{"compound": "Bi2As4SeTe8", "space_group": "Cm, No. 8", "method": "DFT (LDA)", "remark": "doubtful: it includes the strain energy of another functional's geometry", "ΔH_f [eV/atom]": -0.1}
{"compound": "Cd2SnMgSe4", "space_group": "Pmm2, No. 25", "method": "DFT-PBE", "ΔH_f [eV/atom]": -0.6}
{"compound": "ScZn2Te3F", "space_group": "P-6m2", "method": "DFT-PBEsol", "ΔH_f [eV/atom]": -1.0}
{"compound": "Y2FeAlO6", "space_group": "P4/mmm, No. 123", "method": "DFT-PBE", "ΔH_f [eV/atom]": -2.7}
{"compound": "CaMg2Bi2", "space_group": "P-3m1, No. 164", "method": "DFT-PBEsol", "ΔH_f [eV/atom]": -0.6}
{"compound": "ordered Si0.5Sn0.5", "space_group": "P3m1, No. 156", "method": "WC", "ΔH_f [eV/atom]": 0.1}
{"compound": "TaNSe", "space_group": "P21/c, No. 14", "method": "MS2", "remark": "doubtful: it includes the strain energy of another functional's geometry", "ΔH_f [eV/atom]": -0.7}
{"compound": "FeZrN2Cl", "space_group": "F222, No. 22", "method": "DFT-PBEsol", "ΔH_f [eV/atom]": -0.6}
{"compound": "BiSe", "space_group": "P63/mmc", "method": "DFT (LDA)", "ΔH_f [eV/atom]": -0.1, "expt.": "BiSe (P-3m1): formation enthalpy = -44 kJ/mol, or -0.228 eV/atom (298.15 K, solution calorimetry)"}
{"compound": "Ga4AsBi3", "space_group": "Amm2, No. 38", "method": "SevenNet-l3i5 (machine-learned potential)", "ΔH_f [eV/atom]": 0.0}
{"compound": "Sr2MnGa2O6", "space_group": "Cmce, No. 64", "method": "PBE+U", "ΔH_f [eV/atom]": -2.6}
{"compound": "Ta4VC5", "space_group": "I4/mmm, No. 139", "method": "DFT-PBE", "ΔH_f [eV/atom]": -0.6}
{"compound": "PbSiC2", "space_group": "P3m1", "method": "PW91", "remark": "doubtful: it includes the strain energy of another functional's geometry", "ΔH_f [eV/atom]": 0.9}
{"compound": "Cd2SnGeO6", "space_group": "R3, No. 146", "method": "SevenNet-l3i5+D3(BJ) (machine-learned potential)", "ΔH_f [eV/atom]": -1.5}
{"compound": "copper(I) telluride", "space_group": "Fm-3m, No. 225", "method": "DFT (r2SCAN)", "remark": "doubtful: it includes the strain energy of another functional's geometry", "ΔH_f [eV/atom]": 0.1, "expt.": "Cu2Te (phase not stated): formation enthalpy = -10 kcal/mol (298 K)"}
{"compound": "CdVO3", "space_group": "Cmcm", "method": "vdW-DF", "remark": "doubtful: it includes the strain energy of another functional's geometry", "ΔH_f [eV/atom]": -2.2}
{"compound": "copper gallium oxide", "space_group": "P3m1, No. 156", "method": "DFT (LDA)", "remark": "doubtful: it includes the strain energy of another functional's geometry", "ΔH_f [eV/atom]": -1.3}
{"compound": "HfZrGe2O8", "space_group": "C222, No. 21", "method": "DFT-PBE", "ΔH_f [eV/atom]": -2.5}
{"compound": "ordered AlP0.75As0.25", "space_group": "I-42m, No. 121", "method": "PET-OMAD-S (machine-learned potential)", "ΔH_f [eV/atom]": -0.5}
{"compound": "TmCr2Rh2", "space_group": "Fddd, No. 70", "method": "DFT-PBE", "ΔH_f [eV/atom]": 0.0}
{"compound": "Cr2AlGaO6", "space_group": "R3, No. 146", "method": "DFT (r2SCAN)", "remark": "not the ground state; doubtful: it includes the strain energy of another functional's geometry", "ΔH_f [eV/atom]": -2.6}
{"compound": "NbCl5", "space_group": "I4/m", "method": "optB88-vdW", "remark": "doubtful: it includes the strain energy of another functional's geometry", "ΔH_f [eV/atom]": -1.4, "expt.": "NbCl5 (C2/m): formation enthalpy = -797.1 kJ/mol (298 K)"}
{"compound": "CoAsO3", "space_group": "R3c", "method": "DFT-PBEsol", "ΔH_f [eV/atom]": -1.0}
{"compound": "Ba2HfZrN4", "space_group": "P4mm, No. 99", "method": "DFT-PBEsol", "ΔH_f [eV/atom]": -1.4}
{"compound": "Cu2PbZrS4", "space_group": "Pm, No. 6", "method": "DFT-PBE", "remark": "doubtful: it includes the strain energy of another functional's geometry", "ΔH_f [eV/atom]": -0.8}
{"compound": "Nb3CrC2N2", "space_group": "Cm, No. 8", "method": "LAK", "remark": "doubtful: it includes the strain energy of another functional's geometry", "ΔH_f [eV/atom]": -0.5}
{"compound": "hafnium nitride", "space_group": "P63mc, No. 186", "method": "r2SCAN+rVV10", "remark": "doubtful: it includes the strain energy of another functional's geometry", "ΔH_f [eV/atom]": -1.6, "expt.": "HfN (Fm-3m): formation enthalpy = -374 kJ/mol (298 K)"}
{"compound": "MnGaSe2I", "space_group": "P2/m, No. 10", "method": "DFT-PBE", "remark": "not the ground state; doubtful: it includes the strain energy of another functional's geometry", "ΔH_f [eV/atom]": -0.2}
{"compound": "RbZnMnF6", "space_group": "Imma", "method": "PBE+U", "ΔH_f [eV/atom]": -2.8}
{"compound": "FeCo3PdNi3", "space_group": "P-4m2, No. 115", "method": "SevenNet-0 (machine-learned potential)", "ΔH_f [eV/atom]": 0.1}
{"compound": "MgCuF3", "space_group": "P2/m", "method": "DFT-PBE", "ΔH_f [eV/atom]": -2.4}
{"compound": "ideal beta-cristobalite germanium dioxide", "method": "MACE-MPA-0 (machine-learned potential)", "ΔH_f [eV/atom]": -1.7, "expt.": "GeO2 (phase not stated): formation enthalpy = -580 kJ/mol (298 K)"}